Computed values

Crystal, Space group, Case, Theory, Remark, Result, measured
ordered Sn0.5Si0.5O2, "Cmmm, no. 65", cell parameters taken from TiSiO4, DFT (LDA), -, softest optical mode frequency at q = 0 (negative if unstable) -57.93 cm^-1; average ε_∞ 3.709; long-wavelength refractive index n_∞ averaged over polarisation directions 1.926, -
Zr3S2Se4, C2/m, on the lattice of Sn3S2Se4, DFT-HSE06, -, calculated band gap E_g 1.03 eV, -
MnPtTe2, "P-3m1, no. 164", -, DFT-PBE, -, formation energy -0.15 eV atom⁻¹, -
La3C2I, "P-3m1, no. 164", -, DFT-PBE, -, ρ_calc 6.173 g/cc; average nearest-neighbor distance 2.790 Å; a 3.953 Å; unit cell dimension c 11.28 Å; d_avg (La site to first-shell neighbours) 2.730 Å, -
Y3AlN4, "R-3m, no. 166", cell parameters taken from Y3ScN4, DFT-HSE06, -, calculated band gap E_g 1.48 eV, -
rock-salt LaSe, Fm-3m, -, DFT-PBEsol, -, formation energy -2.03 eV atom⁻¹, "formation enthalpy = -405 kJ/mol (cubic, 298 K)"
Ga6N2As3Sb, "P3m1, no. 156", -, PET-MAD-S 1.6 (machine-learned potential), -, softest optical mode frequency at q = 0 (negative if unstable) 36.30 cm^-1, -
HfZrSi2O8, Pmmm, -, DFT-PBE, -, volume per atom 10.8 A^3/atom, -
SnWS5, "I4mm, no. 107", -, DFT-PBEsol, -, density of electronic states g(E) within roughly 0.2 eV on either side of the Fermi level 0.389 states/eV per atom, -
Fe6PdNi, P4/mmm, -, PET-OMat-S (machine-learned potential), doubtful: it relaxed to a cell whose proportions differ from the given one's by over 8%, bulk elastic modulus 145 GPa, -
ordered In0.5Ga0.5Te, -, 2D sheet, DFT (LDA), -, mean 2D Young's modulus 52.86 N/m, -
NbBiBr, "P3m1, no. 156", -, PBE+D3(BJ), -, density of electronic states g(E) within roughly 0.2 eV on either side of the Fermi level 0.643 states/eV per atom; mean Fermi speed 3.883 10⁵ m/s, -
Si7Ge, P-43m, +1.2% biaxial strain in the (001) plane, GFN1-xTB (tight binding), -, energy difference ΔE with respect to the unstrained lattice 2.523 meV atom⁻¹; mean in-plane stress (negative in compression) 1.482 GPa, -
LiMg6MnO8, P4/mmm, -2% biaxial strain in the (100) plane, DFT-PBEsol, -, unit cell dimension c 8.231 Å; ρ_calc 3.869 g/cc; average nearest-neighbor distance 1.988 Å; shortest bond length from Li to its first coordination sphere 2.056 Å; first-shell Li bond distance (max.) 2.224 Å; lattice strain perpendicular to the (100) planes 1.423 %, -
CuPt-ordered GaP0.5As0.5, -, -, PET-OMAD-S (machine-learned potential), -, volume per atom 21.4 A^3/atom, -
HfRu2NiSi4, Pm, +0.5% uniaxial strain along [001], DFT-PBEsol, -, volume per atom 14.1 A^3/atom, -
NbSi5C6, "P3m1, no. 156", -, SevenNet-0 (machine-learned potential), -, formation energy -0.21 eV atom⁻¹, -
Pb2ZrTiO6, "Pmm2, no. 25", shear strain of +1.12% between the [100] and [001] directions, DFT (LDA), doubtful, hole effective mass m_h* harmonically averaged over directions 0.483 m₀, -
ZnGeN2, P3m1, -, DFT-PBEsol, -, volume per atom 11.5 A^3/atom, ZnGeN2 (Pna21): volume = 11.40 Å³/atom (diffraction)
Cu2CoMnO4, "I-4m2, no. 119", +0.5% isotropic strain within the (001) plane, DFT-PBEsol, -, volume per atom 9.4 A^3/atom, -
IrAgCuIn, "Pmmm, no. 47", -2.25% isotropic strain within the (001) plane, vdW-DF-C09, -, density of electronic states g(E) within roughly 0.2 eV on either side of the Fermi level 0.263 states/eV per atom; mean Fermi speed 6.969 10⁵ m/s; energy difference ΔE with respect to the unstrained lattice 13.54 meV atom⁻¹; mean in-plane stress (negative in compression) -6.592 GPa, -
CdMnZnS3, "Imm2, no. 44", -0.75% isotropic strain within the (001) plane, DFT-PBEsol, doubtful, hole effective mass m_h* harmonically averaged over directions 2.550 m₀, -
m-HfO2, -, +2.4% isotropic strain within the (001) plane, DFT-PBE, -, electron effective mass m* 1.40 m₀, -
PbZr3O4F6, "Fm-3m, no. 225", -, DFT-r2SCAN, without LO-TO splitting, highest phonon wavenumber at q = 0 (without LO–TO splitting) 664 cm^-1, -
MgZn2O3, "P3m1, no. 156", P3m1 atomic arrangement with 17% mixed pairs, MACE-MPA-0+D3(BJ) (machine-learned potential), -, total energy with respect to the P3m1 configuration with 33% unlike-atom pairs 1.737 meV atom⁻¹, -
CoCu3, I4/mmm, -, PET-OMat-S (machine-learned potential), -, volume per atom 11.6 A^3/atom, -
ordered Ge0.75Si0.25C, "P3m1, no. 156", -, HSEsol, -, calculated smallest valence-to-conduction band gap at the same k-point 2.104 eV, -
BaPbTi2O6, "P4/mmm, no. 123", -, DFT-PBEsol, -, formation energy -2.81 eV atom⁻¹, -
NiPS3, "C2/m, no. 12", -, HSEsol, -, calculated band gap E_g 2.65 eV, band gap = 1.6 eV
2H-AlP, -, -, GFN1-xTB (tight binding), -, volume per atom 21.5 A^3/atom, -
Al4Se3S, P3m1, -0.5% biaxial strain in the (0001) plane, PET-OMAD-S+D3(BJ) (machine-learned potential), -, softest optical mode frequency at q = 0 (negative if unstable) 30.50 cm^-1, -
ordered Sn0.4Ge0.6, "Cm, no. 8", -, PET-MAD-S 1.6 (machine-learned potential), -, volume per atom 27.7 A^3/atom, -